DFT results

Calculations on Nb$_{2}$TiMo (space group P4/mmm, no. 123) (under uniaxial strain of +1% in the [001] direction) with GGA-PBEsol yield a volume per atom of 17 Å3/atom.

Calculations on Pd$_{7}$LiCu$_{4}$ (space group Pmm2, no. 25) with GGA-PBEsol yield a volume per atom of 13 Å3/atom.

Calculations on PtSc$_{2}$SnO$_{6}$ (space group R3, no. 146) with GGA-PBEsol yield a volume per atom of 12 Å3/atom.

With PET-OMat-S (machine-learned potential), we obtain for Pt3Pd2Cu (space group P-3m1) a volume per atom of 15 Å3/atom.

With GGA-PBEsol, we obtain for LaZrN$_{2}$ (space group P4/mmm, no. 123) a volume per atom of 15 Å3/atom.

With r²SCAN, we obtain for ordered Zr$_{0.5}$Ti$_{1.5}$CSe (space group P3m1, no. 156) a volume per atom of 14 Å3/atom.

Calculations on HfPd$_{2}$In (space group P4/mmm, no. 123) with r²SCAN yield a volume per atom of 18 Å3/atom.

With r²SCAN, we obtain for Au$_{5}$Zn$_{3}$ (space group P4/mmm, no. 123) a volume per atom of 16 Å3/atom.

With HSE, we obtain for rhombohedral K2InBiI6 (space group R3) a volume per atom of 48 Å3/atom.

Calculations on ordered Zn$_{0.6}$Hg$_{0.4}$S$_{0.8}$Te$_{0.2}$ (space group Imm2, no. 44) (ε$_{biax}$ = +0.8% in the (001) plane) with GGA-PBEsol yield a volume per atom of 23 Å3/atom.

Calculations on Cd$_{6}$STe$_{5}$ (space group P3m1, no. 156) with r²SCAN yield a volume per atom of 34 Å3/atom.

Calculations on Hg3SSe2 (space group P3m1) with MACE-MPA-0 (machine-learned potential) yield a volume per atom of 30 Å3/atom.

With SevenNet-0 (machine-learned potential), we obtain for K2CdH4 (space group I4/mmm) a volume per atom of 16 Å3/atom.

With PET-OMat-S (machine-learned potential), we obtain for MnNi$_{5}$ (space group P-62m, no. 189) a volume per atom of 11 Å3/atom.

With r²SCAN, we obtain for Cu$_{2}$CdSnSeTe$_{3}$ (space group Ama2, no. 40) a volume per atom of 29 Å3/atom.

With GGA-PBEsol, we obtain for Sc$_{6}$Co$_{3}$AsP$_{2}$ (space group C2, no. 5) (pressure: 7.5 GPa) a volume per atom of 15 Å3/atom.

In experiments on LaFeO3 (Pnma), the volume is 12.10 Å³/atom (50 K, diffraction). Calculations on LaFeO$_{3}$ (space group R-3c, no. 167) (parallel spins) with PBEsol+U (remark: doubtful) yield a volume per atom of 12 Å3/atom.

Calculations on ordered CaHf$_{0.5}$Ti$_{0.5}$O$_{3}$ (space group I4/m, no. 87) (under uniaxial strain of +0.8% in the [100] direction) with vdW-DF2 yield a volume per atom of 13 Å3/atom.

With PET-OMat-S (machine-learned potential), we obtain for PbZn$_{4}$S$_{5}$ (space group I4/mmm, no. 139) a volume per atom of 19 Å3/atom.

Experimentally, CdS (F-43m) at ambient pressure has a volume of 24.81 Å³/atom (diffraction). Calculations on CdS (space group R3m) (at 4.5 GPa) with PET-MAD-S 1.6 (machine-learned potential) yield a volume per atom of 24 Å3/atom.

Calculations on TiSi (space group Cmmm, no. 65) (under uniaxial strain of +0.5% in the [001] direction) with GGA-PBEsol yield a volume per atom of 14 Å3/atom.

Calculations on ordered Mg$_{0.5}$Zn$_{0.5}$Se (space group I-42d, no. 122) with r²SCAN yield a volume per atom of 24 Å3/atom.

Calculations on Zr3S3Se2Te (space group Cm) (-3% biaxial strain in the (001) plane) with r²SCAN+D3(BJ) yield a volume per atom of 24 Å3/atom.

With GGA-PBEsol, we obtain for ZrCrAs (space group Pnma) a volume per atom of 16 Å3/atom.

Calculations on monoclinic AlNbO4 (space group C2/m) (-1.6% uniaxial strain along [010]) with r²SCAN yield a volume per atom of 12 Å3/atom.

Calculations on La2ScAlO6 (space group C2/m) with r²SCAN+rVV10 yield a volume per atom of 12 Å3/atom.

Calculations on CrInF6 (space group R-3) with MACE-MPA-0 (machine-learned potential) yield a volume per atom of 14 Å3/atom.

In experiments on YVO4 (I41/amd), the volume is 13.28 Å³/atom (diffraction). Calculations on YVO$_{4}$ (space group I4$_{1}$/amd, no. 141) with PET-OMat-S (machine-learned potential) yield a volume per atom of 14 Å3/atom.

With GGA-PBEsol, we obtain for AgAlZrTe$_{4}$ (space group I-4, no. 82) a volume per atom of 32 Å3/atom.

Calculations on Nb$_{2}$TiWC$_{4}$ (space group P3m1, no. 156) with vdW-DF3-opt2 yield a volume per atom of 13 Å3/atom.

Calculations on BaSrY$_{2}$O$_{5}$ (space group P-1, no. 2) (ε$_{biax}$ = +1.5% in the (001) plane) with PET-OMat-S (machine-learned potential) yield a volume per atom of 17 Å3/atom.

Calculations on Sr6SbP5 (space group P31m) with r²SCAN yield a volume per atom of 30 Å3/atom.